## InB₂N₂Sb [P3m1], at 1.5 GPa
r2SCAN+rVV10 results
theoretical E_gap: 0.00 eV

## Hg₃SeTe₂ [P3m1]
DFT-PBE results
formation energy per atom: -0.17 eV/atom

## MnFe₄Pt₂Ni₃ [Pm], +0.5% uniaxial strain along [010]
DFT-PBE results
cell parameter a: 6.352 Å
b: 2.679 Å
c: 7.699 Å
mass per unit volume: 11.06 g/cc
avg. NN distance rNN: 2.526 Å
minimum first-shell coordination distance d_min of Ni: 2.519 Å

## SnSiO4 [Cmmm], +1% biaxial strain in the (001) plane
PBE+D3 results
mean atomic volume: 10.3 Å3/atom

## Hf4CN3 [Cmmm], -3% uniaxial strain along [100]
DFT-PBEsol results
mean density of states in a window of roughly ±0.2 eV centred on EF: 0.249 states/eV per atom
strain-induced change in total energy: 15.37 meV/atom
uniaxial stress σ (positive in tension): -14.03 GPa

## Zn4Se2TeS [Amm2]
hybrid DFT (HSE06) results
remark: doubtful: it includes the strain energy of another functional's geometry
E − E(I4̄2m ordering): 20.59 meV/atom

## 1T-Li₂MnO₂, +1.5% uniaxial strain along [0001], other dimensions held
DFT (LDA) results
largest local magnetic moment (spin contribution): 4.288 Bohr magnetons

## rutile tungsten(IV) oxide [P4₂/mnm]
WC results
mean atomic volume: 11.1 Å3/atom
experimental value: WO2 (P21/c): volume 11.09 Å³/atom (diffraction)

## NiWO₄ (nickel tungsten oxide) [P2/c], +2% uniaxial strain along [100]
SevenNet-l3i5 (machine-learned potential) results
remark: not the ground state; without LO-TO splitting
highest phonon wavenumber at q = 0 (without LO–TO splitting): 838 cm-1
experimental value: unstrained NiWO4 (monoclinic wolframite, P2/c): highest zone-centre phonon 892 cm⁻¹ (single crystal, 300 K, polarized Raman scattering)

## HgMg₃S₃Te [Cm]
SevenNet-l3i5 (machine-learned potential) results
compression modulus: 46 GPa

## YTl₂GaSe₄ [P2/m]
PET-OMat-S (machine-learned potential) results
compression modulus: 38 GPa

## CdSnO₃ (cadmium metastannate) [C2/m]
SevenNet-l3i5 (machine-learned potential) results
lowest q = 0 optical phonon frequency ν_opt (minus sign if imaginary): 64.59 cm-1

## Pd₂Se₃S [P2₁], +1% uniaxial strain along [010], other dimensions held
rev-vdW-DF2 results
remark: doubtful
mean density of states in a window of roughly ±0.4 eV centred on EF: 0.231 states/eV per atom

## TiMoN₂ [Cc], -1.5% biaxial strain in the (100) plane
DFT-PBEsol results
mean density of states in a window of roughly ±0.4 eV centred on EF: 0.403 states/eV per atom
strain-induced change in total energy: 9.236 meV/atom
average in-plane stress (tensile positive): -9.598 GPa

## Ag2CuSn [P3m1]
r2SCAN+rVV10 results
Fermi velocity averaged over the Fermi surface: 9.721 10⁵ m/s

## B1 gadolinium(III) nitride, -4.5% biaxial strain in the (001) plane
PW91 results
mean density of states in a window of roughly ±0.2 eV centred on EF: 0.067 states/eV per atom
spin polarisation near the Fermi level: 64.35 %
largest local magnetic moment (spin contribution): 7.125 Bohr magnetons
experimental value: GdN (Fm-3m): ordered moment 7 μB (film, 79.4 nm, for Gd, SQUID saturation magnetisation)

## KAgSnF₆ [F4̄3m]
DFT-PBE results
mass per unit volume: 3.597 g/cc
avg. NN distance rNN: 2.183 Å
cell parameter a: 8.884 Å
average distance from the Sn site to its 6 nearest neighbors: 2.009 Å

## Si₅GeP₈ [Pm], -1.5% biaxial strain in the (010) plane
DFT (r2SCAN) results
mean density of states in a window of roughly ±0.4 eV centred on EF: 0.090 states/eV per atom

## SnSb [P6/mmm]
DFT-PBEsol results
remark: without LO-TO splitting
highest phonon wavenumber at q = 0 (without LO–TO splitting): 132 cm-1

## WMoSe₄, free-standing 2D crystal
HSE03 results
theoretical minimum direct band gap: 1.758 eV

## Mn₂SbO₆ [P4₂/mnm]
PBE+U results
formation energy per atom: -1.90 eV/atom

## RbZn₂Al₂ [I4/mmm], on the lattice of KZn2Al2
DFT-PBEsol results
mean density of states in a window of roughly ±0.2 eV centred on EF: 0.516 states/eV per atom

## Lu₂Ru₃Si₅ [Ibam]
PET-OMat-S (machine-learned potential) results
lowest q = 0 optical phonon frequency ν_opt (minus sign if imaginary): 68.94 cm-1

## CuCoS2 [R-3m]
DFT (r2SCAN) results
conduction-band effective mass: 0.47 m₀